Calculated properties

Formula & Space group & System & Theory & Remark & Result & experiment \\
\hline
rutile SnO2 & P42/mnm & -1% biaxial strain in the (001) plane & DFT (PBE) & - & strain normal to the (001) plane 0.701 % & - \\
ordered Mg$_{0.5}$Zn$_{0.5}$O & P3m1 & - & r2SCAN+rVV10 & - & hole mass (harmonic mean over directions) 0.989 m_e & - \\
ordered Ti$_{0.5}$Hf$_{0.5}$CoSi & P2$_{1}$/m, #11 & - & DFT (PBEsol) & - & volume 13.4 Å³ per atom & - \\
Pb2SSe & P4/mmm & at 2 GPa & SCAN & - & volume 26.9 Å³ per atom & - \\
As$_{2}$S$_{3}$ (arsenic trisulfide) & - & 2D form, lattice parameters set to As$_{2}$Se$_{3}$ values & TPSS & - & ionization potential 5.67 eV & - \\
LiNi$_{3}$Cu$_{3}$Sn & Amm2 & ε$_{biax}$ = -0.8% in the (100) plane & r2SCAN meta-GGA & - & calculated band gap 0.00 eV & - \\
GeZnO$_{2}$ & Cmmm & - & DFT (PBE) & without LO-TO splitting & top optical phonon 505 cm⁻¹ & - \\
gaspéite (nickel carbonate) & - & strained +4.5% in shear between [11$\bar{2}$0] and [1$\bar{1}$00] & LDA+U & - & net moment 0.00 μB per atom & - \\
ordered Hf$_{0.5}$Ti$_{0.5}$O$_{2}$ & I$\bar{4}$m2 & +2.4% (001) biaxial strain, out-of-plane dimension fixed & MACE-MPA-0 (machine-learned potential) & - & energy relative to the unstrained cell 18.11 meV/atom; mean in-plane stress, positive in tension 8.737 GPa & - \\
ordered HfSi$_{0.75}$Ge$_{0.25}$ & P2/m & - & DFT (PBEsol) & doubtful: it includes the strain energy of another functional's geometry & energy of formation -0.52 eV per atom & - \\
B2 ZrRu & Pm$\bar{3}$m & - & DFT (PBEsol) & - & volume 16.9 Å³ per atom & volume = 17.16 Å³/atom (diffraction) \\
β-magnesium silicide & - & - & DFT (PBEsol) & - & longitudinal speed of sound in a polycrystal 7.670 km/s; transverse speed of sound in a polycrystal 4.799 km/s; elastic Debye temperature 569.7 K & Debye temperature = 398 K \\